Calculated properties

Within r2SCAN meta-GGA, ScZrAs2 (P4/mmm) is found to have a shear modulus of elasticity of 68 GPa and an E-modulus of 170 GPa. Within r2SCAN+rVV10, TlAlAs₂O₆ (#147) is found to have a net spin moment of 0.00 μB/atom. Sn₃(PO₄)F₃ (#146) was studied in r2SCAN+rVV10, where its volume equals 16.6 Å³ per atom. Experiment gives it a volume of 17.34 Å³/atom (diffraction). Within r2SCAN meta-GGA, Co₃Ni (#139) is found to have a site magnetic moment (max.) of 2.01 μ_B, a μ_0M_s of 1.70 T, an abs(P(E_F)) of 61 % and an energy by which FM order is favored over the best competing order of 168 meV per magnetic atom.